According to DFT (PBEsol), rock-salt TiC (P = 6 GPa) has a cell volume per atom of 10 Å³/atom. When TiC (Fm-3m) at ambient pressure is measured, the volume is 10.13 Å³/atom (diffraction). At the PBE+D3 level, cubic CaH2 [Fm-3m] shows a cell volume per atom of 13 Å³/atom. In the lab, CaH2 (Pnma) shows a volume of 12.23 Å³/atom (293 K, diffraction). According to DFT (PBEsol), tetragonal ZnCa2As2 [I4/mmm] has a cell volume per atom of 27 Å³/atom. According to DFT (PBEsol), tetragonal Ru2YGe2 [I4/mmm] has a cell volume per atom of 17 Å³/atom. In experiments on it, the volume is 17.56 Å³/atom (diffraction). At the SCAN level, CdTe shows a cell volume per atom of 35 Å³/atom. Measurements on CdTe (F-43m) find a volume of 34.01 Å³/atom (diffraction). At the vdW-DF level, antifluorite Na2S [Fm-3m] ((001) plane strained biaxially by +1%) shows a cell volume per atom of 25 Å³/atom. As measured, unstrained Na2S (Fm-3m) has a volume of 23.39 Å³/atom (diffraction). According to PBE+D3, orthorhombic PbSn3O8 [Immm] has a cell volume per atom of 13 Å³/atom. At the DFT (PBEsol) level, GaN (P = 8 GPa) shows a cell volume per atom of 11 Å³/atom. Experimentally, GaN (P63mc) at ambient pressure has a volume of 11.52 Å³/atom (diffraction). According to DFT (PBEsol), lonsdaleite Ge (P = 6 GPa) has a cell volume per atom of 21 Å³/atom. Experimentally, Ge (Fd-3m) at ambient pressure has a volume of 22.64 Å³/atom (298 K, diffraction). At the DFT (PBEsol) level, tetragonal AgFe [P4/mmm] shows a cell volume per atom of 14 Å³/atom. According to DFT (PBEsol), α-quartz SiO2 ((0001) plane strained biaxially by -1%) has a cell volume per atom of 13 Å³/atom. Measurements on unstrained SiO2 (P3121) find a volume of 12.58 Å³/atom (diffraction). According to DFT (PBEsol), rhombohedral HgCdSe2 [R3m] has a cell volume per atom of 29 Å³/atom. At the r2SCAN meta-GGA level, cubic CdO [Fm-3m] shows a cell volume per atom of 13 Å³/atom. In experiments on it, the volume is 12.95 Å³/atom (diffraction). At the SevenNet-0 (machine-learned potential) level, tetragonal LaC2 ((001) plane strained biaxially by +2%) shows a cell volume per atom of 18 Å³/atom. In experiments on unstrained LaC2 (I4/mmm), the volume is 16.95 Å³/atom (diffraction). At the EAM (force field) level, L21 AlCu2Ti shows a cell volume per atom of 15 Å³/atom. Experiment gives it a volume of 13.66 Å³/atom (diffraction). According to r2SCAN meta-GGA, cooperite (PtS) has a cell volume per atom of 19 Å³/atom. In the lab, PtS (P42/mmc) shows a volume of 18.36 Å³/atom (diffraction). At the DFT (PBE) level, epsilon-Ti2N [P42/mnm] ((001) plane strained biaxially by +1.2%) shows a cell volume per atom of 13 Å³/atom. As measured, unstrained Ti2N (P42/mnm) has a volume of 12.37 Å³/atom (diffraction). According to DFT-LDA, rock-salt PbSe has a cell volume per atom of 28 Å³/atom. As measured, PbSe (Fm-3m) has a volume of 28.71 Å³/atom (diffraction). At the r2SCAN meta-GGA level, C [Fd-3m] (at 5 GPa) shows a cell volume per atom of 6 Å³/atom. In experiments on C (Fd-3m) at ambient pressure, the volume is 5.67 Å³/atom (293 K, diffraction). At the PET-MAD-S 1.6 (machine-learned potential) level, cubic AlTi3C [Pm-3m] shows a cell volume per atom of 14 Å³/atom. At the DFT (PBEsol) level, vacancy-ordered double perovskite PbCs2Cl6 shows a cell volume per atom of 31 Å³/atom. In the lab, it shows a volume of 31.38 Å³/atom (diffraction). According to CHGNet 0.3.0 (machine-learned potential), anti-CdI2-type Ti2O has a cell volume per atom of 12 Å³/atom. According to RPBE+D3, trigonal GaIn2As3 [P-3m1] has a cell volume per atom of 22 Å³/atom. At the DFT (PBEsol) level, trigonal AlBNP [P3m1] (uniaxially strained by -1% along [1-100]) shows a cell volume per atom of 11 Å³/atom.